First-principles data

SSeZn2 in P3m1; DFT-r2SCAN; lattice constant a 3.905 Å; lattice constant c 12.81 Å; density 4.747 g/cm³; mean distance to the nearest neighbour 2.372 Å
β-F2Sn in P2_12_12_1, +2% axial strain in the [100] direction; rev-vdW-DF2; lattice constant a 4.765 Å; lattice constant b 5.328 Å; lattice constant c 8.239 Å; density 4.976 g/cm³; mean distance to the nearest neighbour 2.146 Å; shortest distance from Sn to its first shell of neighbours 2.141 Å; vs measured: F2Sn (P212121): a = 4.989, b = 5.139, c = 8.478 Å (powder, diffraction, on the paper's own axes); unstrained F2Sn (monoclinic, C2/c): density 4.87 g/cm³ (293 K)
S3SeSn2 in Imm2, +2.4% axial strain in the [100] direction; DFT-r2SCAN; lattice constant a 7.603 Å; lattice constant b 7.526 Å; lattice constant c 10.43 Å; density 4.592 g/cm³; mean distance to the nearest neighbour 2.592 Å; shortest distance from Sn to its first shell of neighbours 2.565 Å
CoFe3Ni8 in Pmmm, ε_biax = -2.4% in the (001) plane; DFT-PBEsol; lattice constant a 3.390 Å; lattice constant b 3.429 Å; lattice constant c 10.70 Å; density 9.294 g/cm³; mean distance to the nearest neighbour 2.411 Å; shortest distance from Co to its first shell of neighbours 2.411 Å
CdCl4Mg, 2D sheet; DFT-PBEsol; lattice constant a 3.710 Å; lattice constant b 6.460 Å; mean distance to the nearest neighbour 2.530 Å; height between the outermost atoms 2.849 Å
Cu2CdSnO4 in P-3m1, +2.4% biaxial strain in the (0001) plane; DFT-PBEsol; lattice constant a 3.493 Å; lattice constant c 11.29 Å; density 5.880 g/cm³; mean distance to the nearest neighbour 1.901 Å; shortest distance from Cu to its first shell of neighbours 1.751 Å; longest distance from Cu to its first shell of neighbours 1.839 Å
Sn4SiGe3 in P3m1; DFT-PBEsol; lattice constant a 4.286 Å; lattice constant c 14.15 Å; density 5.317 g/cm³; mean distance to the nearest neighbour 2.568 Å; shortest distance from Ge to its first shell of neighbours 2.462 Å; longest distance from Ge to its first shell of neighbours 2.654 Å
CGe4Si3Sn2 in R3m, ε_biax = +1.5% in the (0001) plane; DFT-PBE; lattice constant a 4.024 Å; lattice constant c 48.81 Å; density 4.542 g/cm³; mean distance to the nearest neighbour 2.380 Å; shortest distance from C to its first shell of neighbours 2.210 Å; longest distance from C to its first shell of neighbours 2.405 Å
AsB3GaN3 in Cm, at 4 gigapascals; rev-vdW-DF2; lattice constant a 13.28 Å; lattice constant b 2.835 Å; lattice constant c 5.083 Å; density 4.067 g/cm³; mean distance to the nearest neighbour 1.565 Å; shortest distance from N to its first shell of neighbours 1.422 Å
CdCuF6Fe in P-31c; PBE+U; lattice constant a 5.421 Å; lattice constant c 9.669 Å
TiGe2TaO6 in Fm-3m; DFT-PBEsol; lattice constant a 7.827 Å; density 6.512 g/cm³; mean distance to the nearest neighbour 2.109 Å
alpha-CsI3Sn in Pm-3m, +2.4% axial strain in the [111] direction; DFT-r2SCAN; lattice constant a 6.258 Å; density 4.288 g/cm³; mean distance to the nearest neighbour 3.378 Å; shortest distance from Cs to its first shell of neighbours 4.376 Å; longest distance from Cs to its first shell of neighbours 4.473 Å; mean transverse strain -0.857 %; vs measured: unstrained CsI3Sn (α, cubic perovskite, Pm-3m): a = 6.219 Å (high-temperature phase, stable above 426 K)
MgO3Zn2 in P3m1; DFT-r2SCAN; lattice constant a 3.253 Å; lattice constant c 15.52 Å; density 4.742 g/cm³; mean distance to the nearest neighbour 1.972 Å; shortest distance from Mg to its first shell of neighbours 1.960 Å; longest distance from Mg to its first shell of neighbours 1.978 Å
AsNb2P in Pc, ε_biax = -0.75% in the (001) plane; DFT-PBE; lattice constant a 4.787 Å; lattice constant b 4.787 Å; lattice constant c 6.303 Å; density 7.250 g/cm³; mean distance to the nearest neighbour 2.562 Å; shortest distance from As to its first shell of neighbours 2.574 Å
BaMg4Si3 in P4/mmm; DFT-PBEsol; lattice constant a 4.584 Å; lattice constant c 8.547 Å; density 2.948 g/cm³; mean distance to the nearest neighbour 2.754 Å; vs measured: a = 4.612 Å
Mo2N3W in P-6m2; DFT-r2SCAN; lattice constant a 2.849 Å; lattice constant c 17.15 Å; density 11.51 g/cm³; mean distance to the nearest neighbour 2.169 Å; shortest distance from Mo to its first shell of neighbours 2.165 Å; longest distance from Mo to its first shell of neighbours 2.201 Å
AlGa2N4Sc in P3m1, ε_biax = +3.6% in the (0001) plane; DFT-PBE; lattice constant a 3.384 Å; lattice constant c 10.29 Å; density 4.354 g/cm³; mean distance to the nearest neighbour 1.981 Å; shortest distance from N to its first shell of neighbours 1.887 Å; longest distance from N to its first shell of neighbours 2.153 Å
C8Hf2Ta3V3 in Pm, ε_biax = +3% in the (100) plane; DFT-PBE; lattice constant a 6.222 Å; lattice constant b 4.560 Å; lattice constant c 7.203 Å; density 10.51 g/cm³; mean distance to the nearest neighbour 2.148 Å; shortest distance from C to its first shell of neighbours 2.055 Å
VWC2 in Pmm2, -1.5% biaxial strain in the (001) plane; DFT-r2SCAN; lattice constant a 2.724 Å; lattice constant b 2.831 Å; lattice constant c 5.026 Å; density 11.09 g/cm³; mean distance to the nearest neighbour 2.134 Å; shortest distance from W to its first shell of neighbours 2.162 Å
GdAu2Al in Pnma; PBE+U; lattice constant a 7.996 Å; lattice constant b 7.152 Å; lattice constant c 5.727 Å
GeSi3C in Cm, +1% biaxial strain in the (001) plane; DFT-PBEsol; lattice constant a 18.76 Å; lattice constant b 3.582 Å; lattice constant c 5.061 Å; density 3.430 g/cm³; mean distance to the nearest neighbour 2.073 Å; shortest distance from Si to its first shell of neighbours 1.898 Å
Y2OTe2 in P-6m2, +1% uniaxial strain along [0001]; DFT-r2SCAN; lattice constant a 3.998 Å; lattice constant c 10.11 Å; density 5.325 g/cm³; mean distance to the nearest neighbour 2.736 Å; shortest distance from Te to its first shell of neighbours 3.021 Å; longest distance from Te to its first shell of neighbours 3.108 Å
A15 GeV3; DFT-r2SCAN; lattice constant a 4.740 Å; density 7.032 g/cm³; mean distance to the nearest neighbour 2.440 Å; vs measured: a = 4.763 Å (A15)
FeRuS4 in P2/m, ε_biax = +1.5% in the (010) plane; DFT-PBEsol; lattice constant a 4.523 Å; lattice constant b 3.421 Å; lattice constant c 5.560 Å; density 5.504 g/cm³; mean distance to the nearest neighbour 2.256 Å; shortest distance from Fe to its first shell of neighbours 2.239 Å
Zr2TiVSi4 in Pmmm, at 5 GPa; DFT-PBE; lattice constant a 3.665 Å; lattice constant b 4.459 Å; lattice constant c 7.525 Å; density 5.315 g/cm³; mean distance to the nearest neighbour 2.576 Å; shortest distance from Ti to its first shell of neighbours 2.528 Å
CuO4Sn3 in P4mm, at 6 gigapascals; r²SCAN+rVV10; lattice constant a 3.755 Å; lattice constant c 8.239 Å; density 6.912 g/cm³; mean distance to the nearest neighbour 2.093 Å; shortest distance from O to its first shell of neighbours 1.921 Å; longest distance from O to its first shell of neighbours 2.214 Å
Al3Ga5N8 in Cm, -1.5% axial strain in the [001] direction; DFT-PBEsol; lattice constant a 11.59 Å; lattice constant b 3.172 Å; lattice constant c 10.76 Å; density 5.138 g/cm³; mean distance to the nearest neighbour 1.905 Å; shortest distance from N to its first shell of neighbours 1.881 Å
MgZnSe2 in R3m, at 4.5 GPa; DFT-PBEsol; lattice constant a 3.987 Å; lattice constant c 19.70 Å; density 4.549 g/cm³; mean distance to the nearest neighbour 2.421 Å; shortest distance from Se to its first shell of neighbours 2.392 Å; longest distance from Se to its first shell of neighbours 2.510 Å
GeLi4O10SiTi2 in P-4m2; DFT-PBEsol; lattice constant a 6.505 Å; lattice constant c 4.403 Å; density 3.425 g/cm³; mean distance to the nearest neighbour 1.772 Å
MnSe in P6_3/mmc; DFT-PBEsol; lattice constant a 3.683 Å; lattice constant c 6.041 Å; density 6.265 g/cm³; mean distance to the nearest neighbour 2.608 Å; vs measured: a = 3.87, c = 6.3 Å (NiAs type, powder, 4.2 K, neutron diffraction); MnSe (Fm-3m): density 5.55 g/cm³ (288 K)
BiKO6Zr2 in Pmm2, +1.2% axial strain in the [010] direction; DFT-PBE; lattice constant a 4.133 Å; lattice constant b 8.516 Å; lattice constant c 4.231 Å; density 5.871 g/cm³; mean distance to the nearest neighbour 2.162 Å; shortest distance from Zr to its first shell of neighbours 1.987 Å
GeHfRh in P-62m, ε_biax = +1% in the (0001) plane; DFT-r2SCAN; lattice constant a 6.635 Å; lattice constant c 3.865 Å; density 11.97 g/cm³; mean distance to the nearest neighbour 2.615 Å; shortest distance from Hf to its first shell of neighbours 2.767 Å; longest distance from Hf to its first shell of neighbours 3.431 Å; vs measured: unstrained GeHfRh (P-62m): a = 6.591, c = 3.882 Å (X-ray powder diffraction)